Simulation summary

We ran r²SCAN on Ga3O3N (02-21) [R-3m, no. 166] (remark: may be polar) and found that its surface energy is 1.9 J/m2.

We ran r²SCAN on Zn3AgSc4 (110) [P4/mmm, no. 123] and found that its surface energy is 1.4 J/m2.

We ran r²SCAN on Ni2TbGe2 (103) [I4/mmm, no. 139] (nonmagnetic calculation) and found that its surface energy is 1.2 J/m2.

When the (010) surface of HfGe2 [Cmcm] is calculated with r²SCAN (remark: on (010), O next to Hf, H to Ge), the energy of H2O's fragments side by side in r2SCAN is -0.56 eV.

We ran r²SCAN+U on NaFeMo2O8 [C2/c] and found that its largest atomic moment is 4.02 μB, its magnetisation is 0.00 T and its lead of parallel spins over the best other order is -4 meV per magnetic atom.

We ran GGA-PBEsol on Co7Fe [Im-3m, no. 229] and found that its volume is 11 Å³/atom.

We ran r²SCAN+U on KCrF3 [I4/mcm] and found that its volume is 15 Å³/atom. In experiments on it, the volume is 14.69 Å³/atom (diffraction).

We ran r²SCAN+rVV10 on AlAuTi [P63/mmc, no. 194] and found that its magnetic moment is 0.0 μB/atom.